Simulation summary

PBEsol gives Lu2CoAl8 (#123) (pressure: 6 GPa) a volume per atom of 16.1 Å^3/atom.

Experiment gives AgGaTe2 (I-42d) a volume of 29.51 Å³/atom (diffraction). PBEsol predicts that AgGaTe2 (I-42d) has a volume per atom of 30.6 Å^3/atom.

PET-MAD-S 1.6 (machine-learned potential) predicts that ordered W0.5Mo0.5Se3 (#123) has a volume per atom of 29.3 Å^3/atom.

Experimentally, unstrained Cu2ZnSnS4 (I-4) has a volume of 20.02 Å³/atom (293 K, diffraction). LDA gives stannite Cu2ZnSnS4 (uniaxially strained by -1.6% along [001]) a volume per atom of 19.1 Å^3/atom.